DFT results

1. GeSbS3 (#160): rVV10 second-order elastic constant C33 43.57 GPa, second-order elastic constant C44 5.24 GPa, Poisson's ratio νH in the Hill approximation 0.397
2. intermetallic Mg2Pd2Al (#71), +1.5% [001] uniaxial strain, lateral dimensions fixed: HSE06 (remark: without LO-TO splitting) highest-frequency Γ mode without LO–TO splitting 369 1/cm
3. CdGa2O4 (Imma): HISS theoretical band gap 3.64 eV; vs experimental value: CdGa2O4 (Fd-3m): band gap = 3.5 eV (powder, diffuse reflectance)
4. terbium ruthenium boride TbRu2B2 (#139): PBEsol (remark: without LO-TO splitting) highest-frequency Γ mode without LO–TO splitting 564 1/cm
5. lithium platinum oxide Li2PtO2 (#71): r2SCAN crystal density 7.664 g/cm³, nearest-neighbor distance averaged over all atoms 1.955 Å, a 3.071 Å, lattice parameter b 3.791 Å, c-axis lattice parameter 8.968 Å, average distance from the Pt site to its 4 nearest neighbors 2.047 Å
6. Ge5Si3 (#160), under uniaxial strain of +2.4% in the [11-20] direction: PET-OMAD-S (machine-learned potential) (remark: without LO-TO splitting) highest-frequency Γ mode without LO–TO splitting 393 1/cm
7. barium tantalum phosphide BaTaP2 (#166): LDA theoretical band gap 0.00 eV
8. stannite Ag2ZnSnTe4: PBEsol E_f -0.15 eV/atom
9. rubidium copper phosphide RbCu4P3 (#166): MACE-MPA-0 (machine-learned potential) (remark: without LO-TO splitting) highest-frequency Γ mode without LO–TO splitting 301 1/cm
10. intermetallic SrPtZnAl2 (#107): SevenNet-l3i5 (machine-learned potential) (remark: without LO-TO splitting) highest-frequency Γ mode without LO–TO splitting 286 1/cm
11. strontium oxide SrO3 (#41), [100]–[010] shear strain: +1.5%: HSE06 theoretical band gap 4.42 eV
12. intermetallic Ti2AgPdGa2 (#187): PBEsol second-order elastic constant C33 205.8 GPa, second-order elastic constant C44 42.43 GPa, Drude ħω_p (rms average over x, y and z) 4.616 eV, Drude plasma frequency for light polarized in the basal plane 2.781 eV, unscreened plasma frequency along c 6.962 eV, direction-averaged resistivity scaling figure of merit (ρ0λ) 9.756 10⁻¹⁶ Ω m²